Simulation summary

Task: estimate the r²SCAN result for AlGa2N3 (Imm2, #44).
Answer: volume 11.1 Å³/atom

Q: What does BLYP give for RbTlI2O6 (Pm, #6)?
A: The volume is 21.7 Å³/atom.

Task: estimate the MS-B86bl result for Al2PAs (Pmn21).
Answer: volume 22.1 Å³/atom

In experiments on unstrained MoIr3 (P63/mmc), the volume is 14.29 Å³/atom (diffraction).
Task: estimate the PET-MAD-S 1.6 (machine-learned potential) result for MoIr3 (P63/mmc, #194) (biaxially strained by -1.2% in the (11-20) plane).
Answer: volume 14.2 Å³/atom